| crystal | space group | system | measured | functional | remark | calculated band gap [eV] |
|---|---|---|---|---|---|---|
| Y6ScGaN8 | P2/m, monoclinic | biaxially strained by -1.5% in the (001) plane | - | r2SCAN | - | 0.75 |
| gamma-gallium(II) selenide | R3m, rhombohedral | - | band gap = 2.1 eV (Photoluminescence) | SOGGA | - | 0.91 |
| YScTl2Se4 | P-1, triclinic | P2/m-ordered | - | HSE06 | - | 1.31 |
| Pb2SnNb3O9 | Cmmm, orthorhombic | - | - | PBEsol+DMFT | - | 0.00 |
| Pt4Te3Se5 | Pm, monoclinic | - | - | PBEsol | - | 0.00 |
| MnPt2Co3 | C2/m, monoclinic | -0.75% axial strain in the [010] direction | - | HSE06 | doubtful: the cell isn't fully relaxed | 0.00 |
| LiAu4 | Immm, orthorhombic | - | - | r2SCAN | - | 0.00 |
| Zn2CrAl3O8 | R-3m, rhombohedral | - | - | MS-B86bl | - | 3.07 |
| Ga2B2N3As | P3m1, trigonal | external pressure of 2 GPa | - | rev-vdW-DF2 | - | 0.00 |
| infinite-layer SrCuO2 | P4/mmm, tetragonal | +1.5% [001] uniaxial strain, lateral dimensions fixed | unstrained SrCuO2 (phase not stated): optical gap = 1.8 eV | HISS | - | 0.00 |
| BTe | Fmm2, orthorhombic | [010], [100] shear strain component = +2.25% | - | rev-vdW-DF2 | - | 1.22 |
| Sn4Cd2S3Te3 | P3m1, trigonal | - | - | mBEEF | - | 0.00 |
| MnPtRh2 | P4/mmm | at 2.5 GPa | - | HSE06 | - | 0.00 |
| Ta3Co4Ge2Si2 | Immm, orthorhombic | - | - | HSE06 | - | 0.00 |
| HgMg4Se2Te3 | R3m | +1.6% uniaxial strain along [11-20] | - | AM05 | - | 0.94 |
| RbCuF6 | R-3 | on the lattice of CsCuF6 | - | HSE06 | doubtful: two programs disagree under PBEsol | 2.82 |